First-principles data

[DFT-HSE06] SmBi [Fm-3m] (remark: 4f levels left out): calculated band gap Eg = 0.0 eV
[DFT-HSE06] K2SnSeS [Pnma]: calculated band gap Eg = 1.1 eV
[DFT-HSE06] Cu6TaNbSe8 [F-43m, cubic]: calculated band gap Eg = 2.4 eV
[DFT-HSE06] α-tin monoxide [P4/nmm, tetragonal]: calculated band gap Eg = 0.6 eV [experiment: band gap 0.7 eV]
[DFT-r2SCAN] BaPd3Ge2 [P6/mmm]: calculated band gap Eg = 0.0 eV
[DD-r2SCANH with spin-orbit coupling] NaSbSe2 [R-3m, rhombohedral]: calculated band gap Eg = 1.2 eV [experiment: NaSbSe2 (Fm-3m): band gap 1.3 eV (298 K, approximate)]
[DFT-HSE06] LiAlTe2 (lithium aluminum telluride) [I-42d, tetragonal]: calculated band gap Eg = 3.1 eV
[DD-r2SCANH with spin-orbit coupling] LaHS [P63/mmc, hexagonal]: calculated band gap Eg = 3.5 eV